First-principles data

MACE-MPA-0 (machine-learned potential) predicts that tetragonal Cd4YSbO4 [P4/mmm] has a formation energy per atom of -1.33 eV atom⁻¹.
DFT (LDA) predicts that the (100) face of orthorhombic NiPtGeSi [Pmn21] (t_film = 7.1 Å) (remark: doubtful: it includes the strain energy of another functional's geometry) has an E_surf of 1.93 J/m².
DFT-r2SCAN gives a sheet of Mo2Se3Te a calculated band gap E_g of 1.41 eV.
DFT-PBEsol predicts that the (010) face of monoclinic In3AgNa2S6 [C2/m] (t_film = 11.3 Å) has an EA of 3.50 eV.
rev-vdW-DF2 gives an isolated sheet of hexagonal SiC [P-6m2] (1-layer) a formation energy per atom of 0.36 eV atom⁻¹.
PBE0@PBE gives a sheet of Sn3GeO4 [P21] (2 layers) (remark: doubtful) an EA of 2.37 eV.
r²SCAN+SOC gives orthorhombic Si4C3Ge [Amm2] an average DOS within approximately ±0.4 eV of the Fermi level of 0.094 states/eV per atom.
DFT-PBEsol predicts that the (110) face of tetragonal GeSiO4 [I41md] (t_film = 6.5 Å) has a nearest-neighbor distance averaged over all atoms of 1.766 Å, a film thickness measured between the outermost atomic centers of 6.194 Å and a smallest interatomic separation of 1.707 Å.
DFT-PBEsol predicts that triclinic NbTaLi8K2O10 [P1] has a crystallographic density D_x of 3.964 g/cm³, a nearest-neighbor distance averaged over all atoms of 1.986 Å, a lattice parameter along the a axis of 5.773 Å, a cell length b of 5.891 Å, a unit cell dimension c of 8.165 Å and a Nb–neighbour distance averaged over the 5 closest atoms of 1.963 Å.
DFT (LDA) gives trigonal Al2NP [P3m1] a formation energy per atom of -0.81 eV atom⁻¹.
DFT-PBEsol gives the (100) surface of WTiO4 [Pmn21] (5.7 Å film) an EA of 3.93 eV.
DFT-PBEsol predicts that tetragonal ZnPbPF [P4/nmm] has a formation energy per atom of -0.90 eV atom⁻¹.
DFT-PBEsol gives the (001) surface of Ta2WSi6 [C222] (19.7 Å film) an average DOS within approximately ±0.2 eV of the Fermi level of 0.480 states/eV per atom.
PET-OMat-S (machine-learned potential) predicts that tetragonal AlNiRuTa [P4mm] has an isotropic shear modulus μ (Hill approximation) of 59.19 GPa, an E_VRH of 161.0 GPa, an elastic stiffness constant C11 of 253.7 GPa, an elastic stiffness constant C12 of 137.3 GPa, an elastic stiffness constant C13 of 179.1 GPa and an elastic stiffness constant C33 of 233.5 GPa.
PET-OMat-S (machine-learned potential) predicts that cubic PdPtSi [F-43m] has an isotropic shear modulus μ (Hill approximation) of 34.65 GPa, an E_VRH of 97.43 GPa, an elastic stiffness constant C11 of 224.3 GPa, an elastic stiffness constant C12 of 136.5 GPa, an elastic stiffness constant C13 of 155.4 GPa and an elastic stiffness constant C33 of 208.5 GPa.
DFT-PBE predicts that a neutral vacant bromine site in a sheet of CdBr2 (36-atom supercell) has a total spin moment m_s of the cell of 1 μB and a highest spin moment of any atom of 0.052 μB.
DFT-PBEsol predicts that a neutral vacant nitrogen site in chalcopyrite MgSiN2 (32-atom supercell) has a total spin moment m_s of the cell of 0.968 μB and a highest spin moment of any atom of 0.113 μB.
DFT-PBEsol predicts that an isolated sheet of CrCl3 has an E_vac − E_VBM of 6.48 eV.
mBJ gives orthorhombic PbSi3C4 [Pmm2] a calculated largest eigenvalue gap in the neighborhood of the Fermi level of 1.466 eV and a calculated occupied-unoccupied gap of 1.466 eV.
PET-OMAD-S+D3(BJ) (machine-learned potential) predicts that the (11-20) surface of Ga5P3As2 [R3m] (5.9 Å film) has an E_surf of 1.08 J/m².
DFT-PBE predicts that tetragonal TiHf3O8 [I-42m] (remark: doubtful: it includes the strain energy of another functional's geometry) has a formation energy per atom of -3.43 eV atom⁻¹.
DFT-r2SCAN predicts that a neutral vacant germanium site (site 5 of 5) in monoclinic Ge5SiN8 [Pm] (28-atom supercell) has a total spin moment m_s of the cell of 4 μB and a highest spin moment of any atom of 0.744 μB.
DFT-PBEsol predicts that nitrogen substituting for oxygen (next to 2 Nb) in orthorhombic NbFePb2O6 [Pmm2] (16.7% N doping) (remark: not the ground state) has a lattice parameter along the a axis of 3.992 Å, a cell length b of 7.676 Å, an average distance from the dopant site to its 2 nearest neighbors of 2.026 Å and a volumetric strain based on volume per atom of -1.999 %.
Experimentally, ZnS (8-layer polytype, P63mc) has a volume of 19.71 Å³/atom (diffraction). Stillinger-Weber (force field) gives ZnS [P42/mnm] a V/N of 22.1 Å³/atom.
DFT-PBE gives D019 Co3Nb a lattice parameter along the a axis of 5.167 Å and a unit cell dimension c of 4.144 Å.
r²SCAN+rVV10 gives tetragonal GeCSi6O16 [P-4] (remark: doubtful: it includes the strain energy of another functional's geometry) a formation energy per atom of -2.62 eV atom⁻¹.
DFT-PBEsol predicts that germanium substituting for arsenic in trigonal Mn2SrAs2 [P-3m1] (sublattice concentration 1/12) (remark: not the ground state) has an average DOS within approximately ±0.4 eV of the Fermi level of 0.800 states/eV per atom, a spin polarization near E_F of -9.56 %, a total spin moment m_s of the cell of 27.98 μB and a highest spin moment of any atom of 2.583 μB.
DFT-HSE06 gives nickel substituting for zinc (site 1 of 2) in trigonal Zn2CdMg3O6 [P3m1] (sublattice concentration 1/6) a calculated occupied-unoccupied gap of 0.402 eV, a total spin moment m_s of the cell of 2 μB and a highest spin moment of any atom of 1.704 μB.
PBE0@PBE predicts that the (001) face of monoclinic NbYO4 [P2/c] (t_film = 5.3 Å) has an E_vac − E_VBM of 8.83 eV.
SCAN gives HfGeSi4N8 [I-4] an electron band mass of 0.46 mₑ.
DFT-r2SCAN gives the (100) face of monoclinic VLi2O2F [C2/m] (t_film = 8.8 Å) a nearest-neighbor distance averaged over all atoms of 1.915 Å, a film thickness measured between the outermost atomic centers of 7.523 Å and a smallest interatomic separation of 1.679 Å.
DFT-PBE gives AuCu3Sn4 [C2/m] an average DOS within approximately ±0.2 eV of the Fermi level of 0.336 states/eV per atom, an isotropic shear modulus μ (Hill approximation) of 30.19 GPa and an E_VRH of 80.07 GPa.